DFT results

r²SCAN+rVV10 predicts that orthorhombic C4H4O3N2 (P212121) has a mass density of 1.75 g/cm³, a ΔE vs. competing phases of 154 meV atom⁻¹ and a cohesive energy (E_coh) of 5.03 eV per atom. DFT (r2SCAN) predicts that triclinic Cu7Ga8LiO16 (P1) has an enthalpy of formation of -1.45 eV per atom. DFT (r2SCAN) gives orthorhombic PdPt2Si(111) surface (Cmcm) a γ_surf of 1.62 J/m². TASK predicts that rhombohedral lanthanum oxyfluoride has a calculated smallest vertical gap minus fundamental gap at the TASK level of 0.00 eV. DFT (r2SCAN) predicts that monoclinic Ge2Hf2Ni (C2/m) has an atomic volume of 16.3 Å³ per atom. DFT (r2SCAN) predicts that Nb48NiSi15 (P1) has a shear elastic modulus of 74 GPa and a Young's modulus of 197 GPa. DFT (r2SCAN) gives ZnSnP4O12 (P21/c) (no spin) a mass density of 3.48 g/cm³ and a cohesive energy (E_coh) of 5.02 eV per atom. rev-vdW-DF2 predicts that face-centered cubic barium has an enthalpy of formation of 0.02 eV per atom. DFT (r2SCAN) gives tetragonal CCr2Si2Th(102) surface (P4/mmm) (slab: large) an energy of sulfur adsorption with the regularized-restored SCAN (r²SCAN) functional of -2.30 eV. hybrid DFT (HSE06) gives triclinic O32Pt7S8Sr (P-1) an atomic volume of 15.5 Å³ per atom. HSE06+D3 gives tetragonal CdHg2MgTe4 (I-42m) an enthalpy of formation of -0.45 eV per atom. DFT (r2SCAN) predicts that BaPbGeO4 (P212121) has an enthalpy of formation of -2.15 eV per atom. DFT (r2SCAN) predicts that monoclinic ClS6SiSm3 (P21) has an atomic volume of 22.5 Å³ per atom. When ClS6SiSm3 (Pnma) is measured, the volume is 23.10 Å³/atom (293 K, diffraction). DFT (r2SCAN) gives Sc3ReO (Cmcm) an atomic volume of 16.2 Å³ per atom. DFT (r2SCAN) gives cubic BRh3Zr (Pm-3m) an atomic volume of 13.9 Å³ per atom. DD-r²SCANH with spin-orbit coupling gives monoclinic AlNbO4 (C2/m) a DD-r²SCANH Eg(min. direct) − Eg(fundamental) of 0.25 eV. DFT (r2SCAN) predicts that monoclinic AgGaTe3Zn(51-2) surface (Cm) has a γ_surf of 0.29 J/m². DFT-PBEsol predicts that orthorhombic CuGeZr (Pnma) has an atomic volume of 15.8 Å³ per atom. r²SCAN+rVV10 predicts that orthorhombic S3Sc4Se (Cmmm) has a bulk modulus B0 of 103 GPa. DFT (r2SCAN) predicts that tetragonal Co2Ge2Y (I4/mmm) has a shear elastic modulus of 74 GPa and a Young's modulus of 185 GPa. DFT (r2SCAN) predicts that CsCl-type CdLa(211) surface has an electron work function of 3.02 eV. r²SCAN+U+rVV10 predicts that Ca2Ni3O8 (C2/m) has a bulk modulus B0 of 151 GPa. BEEF-vdW against the same mixture relaxed again predicts that orthorhombic CuFe2Ge2 (Pmma) (compare: mixture) has a reaction energy for formation from competing phases with the BEEF-vdW functional of 2 meV atom⁻¹. DFT (r2SCAN) predicts that a neutral O vacancy in MgCdO2 (I-42d) has a total magnetic moment change ΔM upon vacancy formation of 0.00 Bohr magnetons. DFT (r2SCAN) gives tetragonal Ge2ZnZr (P4/nmm) a shear elastic modulus of 73 GPa and a Young's modulus of 180 GPa. DFT (r2SCAN) predicts that triclinic GeHf3O12Sr4(110) surface (P-1) has a γ_surf of 1.29 J/m². hybrid DFT (HSE06) predicts that chalcopyrite copper gallium telluride has a HSE06 hole complexity factor of 1.3, a hole mass mh along the lowest-mass direction with the HSE06 hybrid functional of 0.38 m0, a maximum effective mass of holes over all directions with the HSE06 hybrid functional of 0.40 m0, a HSE06 minimum direct VB1–VB2 splitting near the VBM of 0.02 eV, an assured Nv*K* for holes (HSE06) of 1.3 and an assured DOS mass md* for holes from HSE06 of 0.48 m0. r²SCAN+rVV10 predicts that tetragonal AgCdCuSiTe4 (I-4) has a mass density of 5.84 g/cm³, a ΔE vs. competing phases of 11 meV atom⁻¹ and a cohesive energy (E_coh) of 3.11 eV per atom. r²SCAN, of the electrons alone, at long wavelengths predicts that tetragonal BCa3N3 (P4/mmm) has a real part of the refractive index of 2.211 and a refractive index anisotropy (Δn) of 0.364. r²SCANh predicts that monoclinic Hg2Te3Zn (Cc) has a calculated smallest direct gap of 0.66 eV, a mass density of 7.19 g/cm³ and a ΔE vs. competing phases of 5 meV atom⁻¹. G0W0 with the Bethe-Salpeter equation (from r²SCAN) predicts that CF-type monocalcium aluminate has a calculated optical band gap (G0W0-BSE) of 7.66 eV, a lowest zero-momentum exciton energy EX (G0W0/BSE) of 7.66 eV and a calculated electron–hole binding energy counted in the optical gap E_opt of 0.71 eV. r²SCAN+D4 gives Zr5As2Te4 (C2/m) (remark: the magnetic order is undecided) a largest local moment of 0.18 Bohr magnetons, a magnetization of 0.02 T, a magnitude of the spin polarization at the Fermi level of 10 % and a ferromagnetic stabilization energy relative to the lowest competing magnetic order of 3 meV per magnetic atom.